Calculated properties

We ran DFT-PBEsol on nantokite (CuCl) (R3m symmetry prior to optimization) and found that its calculated bandgap energy is 0.55 eV. As measured, it has a band gap of 3.4 eV. We ran DFT-PBEsol on γ-P<sub>3</sub>N<sub>5</sub> (-2.4% axial strain in the [001] direction) (remark: without LO-TO splitting) and found that its ω<sub>max</sub>(Γ) is 1163 cm-1. When LiNbSe<sub>3</sub> [R-3c] (P = 1 GPa) is calculated with DFT-r2SCAN, the unit-cell edge length a is 6.744 Å, the c-axis length is 16.96 Å, the ρ<sub>calc</sub> is 5.022 g/cm^3, the mean nearest-neighbour (NN) spacing is 2.515 Å, the d<sub>min</sub>(Li–first shell) is 2.505 Å and the longest Li–neighbour distance in the first coordination sphere is 2.505 Å. When FePd<sub>3</sub>PtNi<sub>3</sub> [P-4m2] is calculated with DFT-PBE, the density of electronic states g(E) within roughly 0.2 eV on either side of the Fermi level is 1.072 states/eV per atom, the degree of spin polarisation around E<sub>F</sub> is -57.92 % and the maximum atom-resolved spin moment is 3.088 Bohr magnetons. We ran DFT-r2SCAN on hcp Co [P6<sub>3</sub>/mmc] (+3.6% (0001) biaxial strain, out-of-plane dimension fixed) and found that its magnetic moment per atom is 1.79 μB per atom. Experimentally, unstrained Co (P63/mmc) has a saturation moment per atom of 1.72 μB (bulk). We ran PBE+D3(BJ) on HfSSe [P3m1] (biaxially strained by -1.5% in the (0001) plane) (remark: without LO-TO splitting) and found that its ω<sub>max</sub>(Γ) is 314 cm-1. When Si2CGe [P3m1] (-1.2% uniaxial strain along [0001]) is calculated with GFN1-xTB (tight binding), the lowest Γ-point phonon frequency excluding acoustic modes (imaginary reported as negative) is 99.79 cm-1. When SrPbTi2O6 [Imm2] is calculated with SevenNet-0 (machine-learned potential), the mean atomic volume is 12.7 Å^3/atom.